DFT results

When alpha-molybdenum trioxide is calculated with RPBE (remark: it relaxed far from the starting structure), the enthalpy of formation is -1.8 eV atom⁻¹. In experiments on MoO3 (Pnma), the formation enthalpy is -745 kJ/mol (orthorhombic, 298 K).
When CoF2 (space group P42/mnm) is calculated with HSEsol, the enthalpy of formation is -2.5 eV atom⁻¹. Measurements on it find a formation enthalpy of -672.7 kJ/mol (powder, 298.15 K, solid-state emf).